Simulation summary

crystal & space group & case & theory & remark & electron affinity (EA) [eV] & measured \\
\hline
HfPt$_2$Se$_6$ & C2/m, #12 & two-dimensional (2D) nanosheet, 2-layer & DFT-PBE & - & 4.7 & - \\
boron nitride (BN) & - & (10$\bar{1}$0)-cut slab, thickness t ≈ 9 Å & PBE0@PBE & - & 1.6 & - \\
(010)-oriented Mg$_3$Zn$_2$O$_5$ surface & Immm, #71 & 4.3 Å thin film & PBE+D3(BJ) & - & 2.9 & - \\
(010)-oriented BaSnS$_2$ surface & P2$_1$/c, #14 & 6.0 Å thin film & DFT (r2SCAN) & - & 1.7 & - \\
cesium oxide (Cs$_2$O) & R$\bar{3}$m, #166 & (11$\bar{2}$0) surface, 6.4 Å thin film & DFT (LDA) & - & 1.1 & Cs2O (R-3m): electron affinity 0.6 eV (n-type) \\
MgMnZn$_2$Cl$_8$ & - & two-dimensional (2D) nanosheet & DFT-PBE & - & 4.2 & - \\
corundum-type In2O3 & R-3c & (0001) surface, 12.1 Å film & DFT (r2SCAN) & - & 4.6 & In2O3 (Ia-3): electron affinity 4.45 eV \\
copper indium telluride (CuInTe$_2$) & P$\bar{4}$m2, #115 & two-dimensional (2D) nanosheet, thickness 1 layer & r2SCAN+D3(BJ) & - & 3.7 & - \\
SnGeTe2 & - & sheet & DFT (r2SCAN) & doubtful & 3.1 & - \\
(11$\bar{2}$0)-oriented In$_2$CS surface & P3m1, #156 & 3.8 Å thin film & rSCAN & - & 4.0 & - \\
Al3N2P & Imm2 & (100) surface, 5.0 Å film & DFT-PBE & - & 4.1 & - \\
(110)-oriented BaSrO$_2$ surface & P4/mmm, #123 & 13.6 Å thin film & DFT-PBE & - & 1.1 & - \\
MgPbO$_2$ & P4mm, #99 & two-dimensional (2D) nanosheet, 2-layer & PBE+D3(BJ) & doubtful & 2.1 & - \\
(010)-oriented Sb$_2$STe$_2$ surface & C2/m, #12 & 8.3 Å thin film & revPBE+D3(BJ) & - & 3.9 & - \\
In2AlSb2As & Imm2 & (100) surface, 4.4 Å film & r2SCAN+D3(BJ) & - & 3.7 & - \\
tungsten disulfide (WS$_2$) & - & two-dimensional (2D) nanosheet & DFT (LDA) & - & 4.3 & - \\
(010)-oriented SnGe$_2$C$_3$ surface & Imm2, #44 & H-passivated thin film, t = 5.0 Å & HSE06@PBE & - & 1.5 & - \\
cobalt antimony sulfide (CoSbS) & Pbca, #61 & (001) surface, 11.5 Å thin film & DFT-PBEsol & - & 4.6 & - \\
AlCl3 & C2/m & sheet, 2 layers & r2SCAN+rVV10 & - & 2.2 & - \\
GeBi$_2$Se$_2$Te$_2$ & R3m, #160 & two-dimensional (2D) nanosheet, thickness 1 layer & DFT (LDA) & doubtful & 5.6 & - \\
(10$\bar{1}$0)-oriented 4H-silicon carbide surface & P6$_3$mc, #186 & H-passivated thin film, t = 10.7 Å & DFT-PBE & - & 2.4 & - \\
(10$\bar{1}$0)-oriented hexagonal gallium nitride surface & - & 8.4 Å thin film & HSE06@PBE & - & 3.9 & electron affinity 4.06 eV ((10-10) face, scanning tunnelling spectroscopy in vacuum) \\
CdZnSe2 & Cm & (010) surface, 10.3 Å film & DFT-PBE & - & 4.0 & - \\
(010)-oriented orthorhombic calcium chloride surface & Pnnm, #58 & 9.6 Å thin film & DFT (r2SCAN) & - & 2.2 & - \\